Computed values

Compound; Space group; experiment; Functional; Elastic Debye temperature θ_D [K]
CoMo2Ru; #123; -; PBEsol; 476.6
AuI6Na; #2; -; HSE06; 71.61
Hg2P4SiSn; #82; -; r2SCAN; 291.4
F2HK; #166; -; r2SCAN; 187.3
Cd2HgTe3; #44; -; SG4; 148.5
Cr4MoNb2Ta; #47; -; HSE06; 364.0
F8Ga2Hf; #12; -; r2SCAN; 269.7
Lu6Se5; C2/m; -; r2SCAN; 235.7
CdO; #225; Debye temperature 415 K (cubic); rev-vdW-DF2; 346.5
MgLi2SiTe4; I-42m; -; PBEsol; 168.1
Ba2LaNbO6; C2/m; -; r2SCAN; 353.5
MnRh2Si; #225; -; PBEsol; 296.6
O4SiSr2; #139; -; r2SCAN; 581.0
Pt16BiAs; C2/m; -; PBEsol; 221.2
Fr2H6Ti; #164; -; r2SCAN; 157.9
CaCs2Cu2S4; #12; -; r2SCAN; 235.1
BaGa2HgZn; #44; -; r2SCAN; 222.8
Pt; R-3m; Pt (Fm-3m): Debye temperature 230 K (moderate-temperature value); CHGNet 0.3.0 (machine-learned potential); 148.3
NiAl; R-3m; -; optB88-vdW; 455.6
AsLa3S3; #11; -; PBEsol; 257.2
In4AlAs2Sb3; Imm2; -; PET-MAD-S 1.6 (machine-learned potential); 225.6
GeRu4Si; #31; -; PBEsol; 450.8
O3PbTi; #11; O3PbTi (P4mm): Debye temperature 337 K (polycrystal, calorimetric, specific heat); r2SCAN; 306.3
Ca2SrTe4Y; #10; -; r2SCAN; 244.4